Computed values

Compound	Symmetry	System	observed	Method	Remark	Result
trigonal Al2Mg2Te4Se	P-3m1	-	-	HSE06+D3	-	cell parameter a 4.130 Å; cell length c 17.29 Å; theoretical density 4.500 g/cc; mean NN distance 2.651 Å; min. Se–1NN distance 2.832 Å; longest Se–X distance (X = first-shell neighbor) 2.832 Å
Nb3C2As	P63/mmc	-	-	PET-OMat-S (machine-learned potential)	-	lowest Γ-point phonon frequency excluding acoustic modes (imaginary reported as negative) 74.39 1/cm
orthorhombic calcium magnesium selenide (Ca2MgSe3)	Immm	-	-	PBEsol	-	theoretical density 3.997 g/cc; mean NN distance 2.818 Å; cell parameter a 4.043 Å; cell parameter along the b axis 5.782 Å; cell length c 12.13 Å; average nearest-neighbor distance at the 6-coordinate Se site 2.871 Å
tetragonal barium strontium hafnium oxide (BaSr3Hf4O12)	P4/mmm	-	-	r2SCAN	doubtful: two programs disagree under PBEsol	E_form -3.62 eV per atom
tetragonal magnesium copper zinc selenide (MgCuZn2Se4)	I-42m	lattice parameters set to MgAgZn2Se4 values	-	PBEsol	without LO-TO splitting	maximum zone-center phonon frequency (no LO-TO splitting) 244 1/cm
orthorhombic lanthanum aluminum tantalum oxide (LaAlTa2O8)	Cmmm	-	-	MACE-MPA-0 (machine-learned potential)	-	lowest Γ-point phonon frequency excluding acoustic modes (imaginary reported as negative) -210.7 1/cm
vacancy-ordered double perovskite rubidium hexachloropalladate(IV)	Fm-3m	-	volume = 27.69 Å³/atom (diffraction)	PBEsol	-	average volume per atom 26.5 Å³/atom
trigonal Sn3Ge4C	P3m1	-	-	GFN1-xTB (tight binding)	-	lowest Γ-point phonon frequency excluding acoustic modes (imaginary reported as negative) -32.44 1/cm